| Crystal | Space group | Case | Theory | Remark | Result | lab value |
|---|---|---|---|---|---|---|
| tetragonal Bi4 Cd1 Ge1 In2 | I-42m | - | WC | - | mean density of states in a window of roughly ±0.2 eV centred on EF 0.132 states/eV per atom | - |
| hexagonal Sb2 Tl1 | P6/mmm | - | r²SCAN | - | mean density of states in a window of roughly ±0.2 eV centred on EF 0.485 states/eV per atom | - |
| tetragonal ordered IrIn0.2Al0.8 | P4/mmm | - | LDA | - | mean density of states in a window of roughly ±0.2 eV centred on EF 0.238 states/eV per atom | - |
| hexagonal Ir1 S2 Tl1 | P63/mmc | - | BEEF-vdW | - | mean density of states in a window of roughly ±0.2 eV centred on EF 0.262 states/eV per atom; Voigt–Reuss–Hill shear modulus 21.20 GPa; VRH-averaged elastic modulus E 57.06 GPa; elastic modulus C11 130.8 GPa; elastic modulus C12 55.03 GPa; elastic modulus C13 48.58 GPa | - |
| hexagonal Cd1 Mo1 N2 | P63mc | -1% uniaxial strain parallel to [0001] | PBEsol | - | mean density of states in a window of roughly ±0.2 eV centred on EF 0.141 states/eV per atom; strain energy per atom 1.856 meV/atom; stress along the uniaxial loading direction (positive for tension) -4.128 GPa | - |
| tetragonal Ag8 Cd1 | I4/mmm | - | HSE06 | - | mean density of states in a window of roughly ±0.2 eV centred on EF 0.264 states/eV per atom | - |
| rhombohedral Ge2 Pb3 Sn5 | R3m | - | r²SCAN | doubtful | mean density of states in a window of roughly ±0.2 eV centred on EF 0.217 states/eV per atom | - |
| tetragonal Co1 Nb5 W4 | P4/mmm | - | r²SCAN | - | mean density of states in a window of roughly ±0.2 eV centred on EF 0.682 states/eV per atom | - |
| cubic Li1 Mg1 Pt1 Sb1 | F-43m | - | LAK | - | mean density of states in a window of roughly ±0.2 eV centred on EF 0.090 states/eV per atom | - |
| Hf2MnFeIr2Al2 | P-4m2 | - | r2SCAN+rVV10 | - | mean density of states in a window of roughly ±0.2 eV centred on EF 0.431 states/eV per atom; DOS spin polarization near EF 26.80 %; maximum site-projected spin moment 3.852 μ_B | - |
| tetragonal dizirconium silicide | I4/mcm | +1.2% uniaxial strain parallel to [110] | vdW-DF-C09 | - | mean density of states in a window of roughly ±0.2 eV centred on EF 0.525 states/eV per atom | - |
| rhombohedral Mn1 S2 Te1 | R-3m | (0001) in-plane biaxial strain of +1% | PBEsol | - | mean density of states in a window of roughly ±0.2 eV centred on EF 0.734 states/eV per atom; mean magnitude of the group velocity on the Fermi surface 3.701 10⁵ m/s; DOS spin polarization near EF -40.56 %; maximum site-projected spin moment 2.091 μ_B; MAE per unit volume (positive for easy-axis anisotropy) -1.133 MJ/m³; local orbital moment on the most magnetic species 0.010 μ_B | - |
| BaLuFe2O5 | P4/mmm | - | PBEsol | - | mean density of states in a window of roughly ±0.2 eV centred on EF 0.409 states/eV per atom; DOS spin polarization near EF -34.24 %; maximum site-projected spin moment 2.975 μ_B | - |
| hexagonal SRO | P63mc | - | vdW-DF3-opt2 | - | mean density of states in a window of roughly ±0.2 eV centred on EF 0.670 states/eV per atom | - |
| monoclinic Co1 Pb1 | C2/m | - | AM05 | - | mean density of states in a window of roughly ±0.2 eV centred on EF 0.852 states/eV per atom | - |
| tetragonal niobium digermanide | I4/mmm | (001)-plane biaxial strain: +1.5%, cell clamped out of plane | HISS | - | mean density of states in a window of roughly ±0.2 eV centred on EF 0.245 states/eV per atom; mean magnitude of the group velocity on the Fermi surface 8.913 10⁵ m/s; strain energy per atom 9.005 meV/atom; ⟨σ∥⟩ (tension positive) 5.906 GPa | - |
| ScPd2Cd | Fm-3m | - | PBEsol | - | mean density of states in a window of roughly ±0.2 eV centred on EF 0.578 states/eV per atom; mean magnitude of the group velocity on the Fermi surface 6.256 10⁵ m/s | - |
| cubic sulfur | Pm-3m | at 1.5 GPa | WC | - | mean density of states in a window of roughly ±0.2 eV centred on EF 0.444 states/eV per atom | - |
| Fe2P-type palladium silicide | - | (10-10) in-plane biaxial strain of +1% | rev-vdW-DF2 | - | mean density of states in a window of roughly ±0.2 eV centred on EF 0.218 states/eV per atom | - |
| tetragonal Hf4 Ni3 Zn1 | P4/mmm | - | mBEEF | - | mean density of states in a window of roughly ±0.2 eV centred on EF 0.719 states/eV per atom | - |
| YFe2GeP | I4mm | - | PBEsol | - | mean density of states in a window of roughly ±0.2 eV centred on EF 0.588 states/eV per atom | - |
| Nb3Rh | Pm-3n | - | LDA | - | mean density of states in a window of roughly ±0.2 eV centred on EF 0.809 states/eV per atom | - |
| tetragonal Au2 Sn2 Y1 | P4/nmm | - | HSEsol | - | mean density of states in a window of roughly ±0.2 eV centred on EF 0.238 states/eV per atom | - |
| cubic Cs2 I6 W1 | Fm-3m | - | LDA+U | - | mean density of states in a window of roughly ±0.2 eV centred on EF 1.067 states/eV per atom | - |
| trigonal Hg2 Mg3 Pd4 | P-3m1 | - | HSEsol | - | mean density of states in a window of roughly ±0.2 eV centred on EF 0.285 states/eV per atom | - |
| CaF2-type cobalt disilicide | - | - | PBEsol+SOC | - | mean density of states in a window of roughly ±0.2 eV centred on EF 0.340 states/eV per atom; mean magnitude of the group velocity on the Fermi surface 7.518 10⁵ m/s | - |
| orthorhombic La3 Mg2 Sn1 | Cmmm | - | PBEsol+SOC | - | mean density of states in a window of roughly ±0.2 eV centred on EF 1.009 states/eV per atom | - |
| TaCo2 | Fd-3m | spins alternating (001) planes | r²SCAN | - | mean density of states in a window of roughly ±0.2 eV centred on EF 1.185 states/eV per atom; maximum site-projected spin moment 1.235 μ_B | - |
| Heusler NbCo2Al | - | at 2 GPa | r²SCAN | - | mean density of states in a window of roughly ±0.2 eV centred on EF 0.211 states/eV per atom; mean magnitude of the group velocity on the Fermi surface 4.630 10⁵ m/s; DOS spin polarization near EF 99.98 %; maximum site-projected spin moment 1.181 μ_B | NbCo2Al (Fm-3m) at ambient pressure: ordered moment 0.67 μB (for Co) |
| BaNiGe2 | Cmcm | - | HISS | - | mean density of states in a window of roughly ±0.2 eV centred on EF 0.392 states/eV per atom | - |
| HfPd2In | P4/mmm | -0.8% biaxial strain in the (001) plane | HSEsol+SOC | - | mean density of states in a window of roughly ±0.2 eV centred on EF 0.325 states/eV per atom; mean magnitude of the group velocity on the Fermi surface 5.593 10⁵ m/s; strain energy per atom 1.306 meV/atom; ⟨σ∥⟩ (tension positive) -1.729 GPa | - |
| rhombohedral C1 Cr2 Ni2 | R-3m | in the Cr2Rh2C lattice | PBEsol | - | mean density of states in a window of roughly ±0.2 eV centred on EF 1.369 states/eV per atom; DOS spin polarization near EF -14.56 %; maximum site-projected spin moment 0.358 μ_B | - |